Calculated properties

Calculations on Ba2FePbO6 (Fm-3m) (at 9 GPa) with LAK (remark: not the ground state) yield a DOS near EF (about ±0.2 eV) of 0.109 states/eV per atom, a spin polarization ratio near the Fermi energy of 99.19 % and a largest single-site spin moment (m_max) of 3.486 μ_B.
With DFT-HSE06, we obtain for Mg2SnS4 (P-3m1) a calculated Eg of 2.83 eV. Measurements on Mg2SnS4 (orthorhombic, Pnma) find a band gap of 2.05 eV (approximate).
Calculations on θ-Ni2Si (P63/mmc) with DFT-r2SCAN yield an atomic volume of 10.7 Å³/atom. In experiments on it, the volume is 10.51 Å³/atom (diffraction).
Calculations on B20-type MnGe ((111) biaxial strain, ε = -1%) with DFT-PBEsol yield an atomic volume of 12.7 Å³/atom.